LiBaSeF (P4/nmm) by r2SCAN meta-GGA => computed band gap 3.7 eV
2H beta-GaSe, uniaxially strained by -1% along [11-20] by HSE06+D3 => computed band gap 2.0 eV [experiment: unstrained GaSe (P63/mmc): band gap 2.0 eV]